DFT results

Compound	Space group	System	Theory	Remark	Calculated E$_{g}$ [eV]	lab value
SnGeS2	Pmn21	-	LDA (VWN)	-	0.81	-
CaMgP$_{4}$Ti$_{2}$	No. 123	-	DFT (PBE)	-	0.00	-
GaInPSb	No. 156	at 6 gigapascals	HSE06+D3(BJ)	-	0.98	-
AlGaN$_{2}$	No. 156	+1% axial strain in the [0001] direction	r2SCAN meta-GGA	-	3.29	-
Ga$_{3}$N$_{4}$Y	No. 8	-	HSE06@PBE	-	2.29	-
Cl$_{4}$Hf	No. 13	-	DFT-LDA	-	3.84	-
CaZn3O4	I-42m	+0.5% uniaxial strain along [100]	DFT (PBEsol)	-	1.44	-
HfO$_{8}$Zr$_{3}$	No. 38	-	HSE06 hybrid DFT	-	5.81	-
La2Ru6InSi3	Pmm2	-	DFT (PBEsol)	-	0.00	-
MoReS$_{4}$	-	two-dimensional structure	DFT-LDA	-	0.00	-
AlGa$_{3}$P$_{4}$	No. 38	under biaxial strain of +2% in the (001) plane	GW (G₀W₀@PBE)	-	2.03	-
HfZr2VS8	Amm2	-	DFT (PBEsol)	-	0.00	-
Ga$_{2}$NP	No. 156	at 2.5 gigapascals	LAK	-	0.00	-
Pb$_{2}$SSe	No. 166	under biaxial strain of +4.5% in the (0001) plane	TPSS	doubtful: so small a gap may close between the k-points	0.02	unstrained PbS0.5Se0.5 (alloy, Fm-3m): band gap = 0.33 eV (300 K)
Mg6SeSTe4	P3, no. 143	-	r2SCAN meta-GGA	-	2.62	-
trigonal Se	P3221	+2.4% biaxial strain in the (0001) plane, other dimensions held	PBE+D3(BJ)	-	0.56	unstrained Se (hexagonal selenium, P3121): band gap = 1.8 eV (quoted experimental value)
BiSSb$_{3}$Te$_{5}$	No. 160	-	DFT-LDA	-	0.15	-
Al2PAs	P-4m2	+3% shear strain between [001] and [110]	GW (G₀W₀@PBE)	-	2.00	-
hexagonal BN	-	under biaxial strain of -1% in the (0001) plane	HSE06@PBE	-	4.89	unstrained BN (hexagonal, P63/mmc): band gap = 6.4 eV (approximate)
rammelsbergite (As$_{2}$Ni)	-	under biaxial strain of +0.8% in the (001) plane	WC	-	0.00	unstrained As2Ni (β, rammelsbergite, marcasite type, Pnnm): band gap = 0.05 eV (ceramic, approximate thermal gap from 400-500 K data, sintered sample, resistivity versus temperature)
Sn2ZrTiO6	P4/mmm	on the lattice of Pb2ZrTiO6	HSE06 hybrid DFT	-	2.50	-
β-F$_{2}$Sn	No. 19	-	HSE06@PBE	-	4.26	-
Ti7NiSi8	Cm	-	SCAN	-	0.00	-
Al$_{4}$GaP$_{5}$	No. 8	under biaxial strain of -2% in the (001) plane	PBE0@PBE	-	2.67	-
In$_{5}$Sn	No. 12	-	DFT (PBEsol)	-	0.00	-
Ga$_{2}$S$_{2}$Se	No. 44	-	GW (G₀W₀@PBE)	-	1.62	-
CrFeSi$_{2}$	No. 4	uniaxial ε_[100] = +3%, ε$_{⊥}$ = 0	DFT (PBE)	-	0.00	-
tetragonal TlInTe2	I4/mcm	-	optB88-vdW	-	0.40	band gap = 0.86 eV (indirect)
O$_{5}$Ta$_{2}$	No. 8	+2.25% shear deformation between [001] and [010]	HSE06@PBE	-	5.05	unstrained O5Ta2 (phase not stated): band gap = 4.0 eV (approximate)
Ge$_{2}$SSe	No. 31	-	HSE06@PBE	-	1.24	Ge2SSe (alloy, Pnma): band gap = 1.28 eV (optical absorption)
2H-S$_{2}$Sn	-	-3.6% axial strain in the [1$\bar{1}$00] direction	GW (G₀W₀@LDA)	-	1.93	unstrained S2Sn (berndtite, P-3m1): band gap = 2.1 eV
cubic perovskite F$_{3}$KNi	-	under biaxial strain of -3% in the (001) plane	vdW-DF-cx	-	1.10	unstrained F3KNi (cubic perovskite, Pm-3m): band gap = 6.2 eV (approximate value)